DFT results

| Formula | Space group | Case | Functional | Remark | Result | experiment |
|---|---|---|---|---|---|---|
| Ba2BrIO | C2/m, monoclinic | - | DFT-HSE06 | - | computed VBM–CBM gap 4.63 eV | - |
| ordered ZnS$_{0.5}$Te$_{0.5}$ | #115 | uniaxial strain ε = -0.8% along [001] | PET-OMAD-S+D3(BJ) (machine-learned potential) | - | cell volume per atom 22.5 A^3/atom | - |
| Ti2GeAsTe2 | P-4m2 | on the lattice of Ti2SiAsTe2 | DFT (LDA) | - | near-Fermi-level density of states (DOS, window half-width ≈ 0.2 eV) 0.387 states/eV per atom | - |
| PbCdSn$_{2}$Se$_{4}$ | #10 | - | DFT-r2SCAN | - | minimum first-shell coordination distance d$_{min}$ of Sn 2.959 angstrom; longest Sn–neighbour distance in the first coordination sphere 3.060 angstrom | - |
| Ti$_{2}$GeN | #194 | - | DFT-r2SCAN | - | electron-phonon resistivity at 300 K 19.9 μΩ cm | - |
| YPdAu$_{4}$ | #160 | - | PET-MAD-S 1.6 (machine-learned potential) | without LO-TO splitting | top zone-centre optical mode 248 cm^-1 | - |
| ordered Mg$_{0.5}$Zn$_{0.5}$O | #115 | external pressure of 3 GPa | QSGW | - | computed VBM–CBM gap 5.65 eV | Mg0.5Zn0.5O (alloy): band gap = 4.5 eV (film) |
| CuRh$_{2}$ | #164 | cell parameters taken from IrRh$_{2}$ | DFT-r2SCAN | - | near-Fermi-level density of states (DOS, window half-width ≈ 0.2 eV) 1.229 states/eV per atom; ⟨v$_{F}$⟩ 3.660 10⁵ m/s; direction-averaged Drude plasma frequency 6.709 eV; ħω_p,ab 7.091 eV; Drude plasma frequency for light polarized along c 5.870 eV; ρ × λ (directional average) 6.080 10⁻¹⁶ Ω m² | - |
| YZn$_{2}$ | #189 | - | DFT-PBEsol | - | near-Fermi-level density of states (DOS, window half-width ≈ 0.2 eV) 0.783 states/eV per atom; shear modulus (VRH average) 34.42 GPa; polycrystalline Young's modulus (Hill) 89.60 GPa; elastic tensor component C$_{11}$ 107.9 GPa; elastic tensor component C$_{12}$ 43.71 GPa; elastic tensor component C$_{13}$ 66.82 GPa | - |
| AlB2-type TiB$_{2}$ | #191 | - | PET-OMat-S (machine-learned potential) | - | cell volume per atom 8.6 A^3/atom | volume = 8.55 Å³/atom (diffraction) |
| Ag$_{2}$CrInO$_{4}$ | #12 | - | MACE-MPA-0 (machine-learned potential) | not the ground state | cell volume per atom 14.0 A^3/atom | - |
| Hf4Pd | I4/mmm | - | optB86b-vdW | - | near-Fermi-level density of states (DOS, window half-width ≈ 0.2 eV) 1.058 states/eV per atom | - |
| Zr$_{2}$ZnIn | #65 | - | DFT-r2SCAN | - | E$_{form}$ -0.33 eV per atom | - |
| In$_{3}$AlPNSb$_{2}$ | #6 | - | MACE-MPA-0 (machine-learned potential) | doubtful: the cell and its end members may not have kept one structure | ΔE$_{mix}$ vs. Pm In$_{3}$AlP$_{2}$Sb$_{2}$ and Pm In$_{3}$AlN$_{2}$Sb$_{2}$ 61.01 meV atom⁻¹ | - |
| LiScSn$_{2}$O$_{6}$ | #146 | cell parameters taken from LiAlSn$_{2}$O$_{6}$ | ωB97X | - | computed VBM–CBM gap 10.01 eV | - |
| ZnGa2SiAs4 | I-42m | - | DFT-HSE06 | - | cell volume per atom 22.3 A^3/atom | - |
| Ta$_{2}$NiIrPt$_{2}$Zn$_{2}$ | #21 | (001) plane strained biaxially by -1.6% | DFT-r2SCAN | - | longest Pt–neighbour distance in the first coordination sphere 2.860 angstrom; out-of-plane strain normal to (001) 1.614 % | - |
| BeGePAs | #9 | - | DFT-PBEsol | - | Debye temperature from elastic constants 466.5 K | - |
| BaSrSi4 | F-43m | - | DFT-HSE06 | - | E$_{form}$ -0.19 eV per atom | - |
| LaTi$_{2}$PdIr | #107 | - | MACE-MPA-0 (machine-learned potential) | - | shear modulus (VRH average) 16.22 GPa; polycrystalline Young's modulus (Hill) 46.25 GPa; elastic tensor component C$_{11}$ 131.5 GPa; elastic tensor component C$_{12}$ 86.92 GPa; elastic tensor component C$_{13}$ 94.08 GPa; elastic tensor component C$_{33}$ 119.5 GPa | - |
| Cs2LiInF6 | P-3m1 | +0.75% shear strain between [11-20] and [0001] | PET-OMAD-S (machine-learned potential) | without LO-TO splitting | top zone-centre optical mode 503 cm^-1 | - |
| Co$_{3}$IrGeSi$_{3}$ | #146 | - | DFT-PBEsol | - | cell volume per atom 11.6 A^3/atom | - |
| Y2PdSn | Amm2 | - | DFT-HSE06 | - | lowest zone-centre optic mode frequency (negative when imaginary) 77.37 cm^-1 | - |
| PbGeO$_{4}$ | #14 | - | DFT-PBEsol | - | Debye temperature from elastic constants 451.0 K | - |